WC run on hexagonal Lu1 Os4 Sc1 (space group P6₃mc) (remark: doubtful: it includes the strain energy of another functional's geometry) finished: energy of formation = -0.35 eV per atom
r²SCAN+D3(BJ)-ATM run on monoclinic Mo1 Re1 S4 (space group Pm), 2D sheet, thickness 1 layer finished: energy of formation = -0.69 eV per atom
r²SCAN+rVV10 run on TaWCo6 (space group P-6m2) (remark: doubtful: it includes the strain energy of another functional's geometry) finished: energy of formation = -0.01 eV per atom
PBEsol run on rhombohedral Cd3 Hg1 S1 Se3 (space group R3m) finished: energy of formation = -0.48 eV per atom
MS2 run on Cs2PbGeI6 (space group Pmc21) (remark: doubtful: it includes the strain energy of another functional's geometry) finished: energy of formation = -1.05 eV per atom
r²SCAN+rVV10 run on Bi2Sb4Se9, sheet (remark: doubtful: it includes the strain energy of another functional's geometry) finished: energy of formation = -0.28 eV per atom
SevenNet-l3i5 (machine-learned potential) run on Ni2GeSi (space group Pmn21) finished: energy of formation = -0.41 eV per atom
PBE run on orthorhombic Si1 Sn1 (space group Pmm2) finished: energy of formation = 0.16 eV per atom
r2SCAN run on triclinic Pd1 Pt1 S2 Se2 (space group P1̄) (remark: doubtful: it includes the strain energy of another functional's geometry) finished: energy of formation = -0.34 eV per atom
r2SCAN run on S1 Se2 Sn1 Te1 Ti1, 2D sheet (remark: doubtful: it includes the strain energy of another functional's geometry) finished: energy of formation = -0.72 eV per atom
PET-MAD-S 1.6+D3(BJ) (machine-learned potential) run on defect stannite ZnIn2Se4 (space group I-42m) finished: energy of formation = -0.75 eV per atom
PBE run on trigonal Cu1 Li1 Sn2 (space group P3̄m1) finished: energy of formation = -0.13 eV per atom
r²SCAN+D3(BJ) run on beta-Ga2Se3 (space group Cc) (remark: doubtful: it includes the strain energy of another functional's geometry) finished: energy of formation = -0.69 eV per atom [experiment: Ga2Se3 (phase not stated): formation enthalpy = -405.85 kJ/mol (298 K)]
PBE+D3(BJ) run on K2NiF4-type Cs₂CdCl₄ finished: energy of formation = -1.97 eV per atom [experiment: formation enthalpy = -1326 kJ/mol (powder, 298.1 K, solution calorimetry)]
PBE+D3(BJ) run on rhombohedral Hg1 Pb1 Te2 (space group R3m), 2D sheet, thickness 1 layer finished: energy of formation = 0.07 eV per atom
r2SCAN run on orthorhombic Nb1 O8 Ta1 Ti2 (space group Pmmm) finished: energy of formation = -3.12 eV per atom